1. TiNb2Mo3 (space group #123): r²SCAN lattice constant a 3.202 Å, lattice constant c 9.575 Å, density 8.822 g/cm³, mean distance to the nearest neighbour 2.766 Å
2. Ti5Cr (space group #65): r²SCAN lattice constant a 4.524 Å, lattice constant b 13.93 Å, lattice constant c 3.080 Å, density 4.985 g/cm³, mean distance to the nearest neighbour 2.618 Å
3. GaN (space group #160), under 7.5 GPa pressure: r²SCAN lattice constant a 3.144 Å, lattice constant c 38.47 Å, density 6.333 g/cm³, mean distance to the nearest neighbour 1.924 Å, shortest distance from Ga to its first shell of neighbours 1.923 Å, longest distance from Ga to its first shell of neighbours 1.927 Å [experimental value: GaN (wurtzite, P63mc) at ambient pressure: density = 6.1 g/cm³ (300 K)]
4. Sr2ZnO3 (space group Pnma): r²SCAN lattice constant a 7.222 Å, lattice constant b 3.485 Å, lattice constant c 13.92 Å, density 5.472 g/cm³, mean distance to the nearest neighbour 2.164 Å, shortest distance from O to its first shell of neighbours 1.961 Å
5. Y2In2S (space group R-3m), -1% biaxial strain in the (0001) plane: r²SCAN lattice constant a 3.703 Å, lattice constant c 33.09 Å, density 5.572 g/cm³, mean distance to the nearest neighbour 2.750 Å, shortest distance from Y to its first shell of neighbours 2.705 Å, longest distance from Y to its first shell of neighbours 2.705 Å
6. ZrGeO4 (space group #65), under uniaxial strain of -1.5% in the [100] direction: r²SCAN lattice constant a 6.431 Å, lattice constant b 6.676 Å, lattice constant c 3.091 Å, density 5.703 g/cm³, mean distance to the nearest neighbour 1.927 Å, shortest distance from O to its first shell of neighbours 1.855 Å
7. Zr2N2Se (space group P63/mmc), -1% biaxial strain in the (0001) plane: HSE06 lattice constant a 3.601 Å, lattice constant c 13.30 Å, density 6.436 g/cm³, mean distance to the nearest neighbour 2.279 Å, shortest distance from Zr to its first shell of neighbours 2.124 Å, longest distance from Zr to its first shell of neighbours 2.181 Å [experimental value: unstrained Zr2N2Se (P63/mmc): a = 3.64, c = 13.164 Å]
8. RhO2F6 (space group #2), under 8 GPa pressure: rVV10 lattice constant a 4.562 Å, lattice constant b 4.689 Å, lattice constant c 4.757 Å, density 4.263 g/cm³, mean distance to the nearest neighbour 1.718 Å, shortest distance from Rh to its first shell of neighbours 1.865 Å
9. Ag2AlAsS4 (space group #1), biaxial ε_∥ = +1.6%, (001) plane: GGA-PBEsol lattice constant a 5.105 Å, lattice constant b 6.060 Å, lattice constant c 6.394 Å, density 4.368 g/cm³, mean distance to the nearest neighbour 2.326 Å, shortest distance from S to its first shell of neighbours 2.200 Å
10. K2BaTa2O7 (space group I4/mmm), at 8 GPa: HSE06 lattice constant a 3.950 Å, lattice constant c 21.27 Å, density 6.898 g/cm³, mean distance to the nearest neighbour 2.104 Å, shortest distance from O to its first shell of neighbours 1.826 Å, longest distance from O to its first shell of neighbours 2.141 Å
11. Ga4Se3S (space group #186): r²SCAN+D3(BJ) lattice constant a 3.712 Å, lattice constant c 31.91 Å, density 4.779 g/cm³, mean distance to the nearest neighbour 2.419 Å, shortest distance from Ga to its first shell of neighbours 2.368 Å, longest distance from Ga to its first shell of neighbours 2.444 Å
12. Y2CoPtB (space group P4/mmm), -1.5% biaxial strain in the (110) plane: r²SCAN lattice constant a 5.019 Å, lattice constant c 3.596 Å, density 8.117 g/cm³, mean distance to the nearest neighbour 2.341 Å, shortest distance from Pt to its first shell of neighbours 3.087 Å, longest distance from Pt to its first shell of neighbours 3.087 Å